Crystal & Space group & System & experiment & Theory & Mean atomic volume [A^3/atom] \\
\hline
In$_{5}$N$_{3}$P$_{2}$ & R3m & - & - & PBEsol & 19 \\
B19 WIr & - & +0.8% (001) biaxial strain & unstrained WIr (Pmma): volume = 14.78 Å³/atom (diffraction) & PBEsol & 15 \\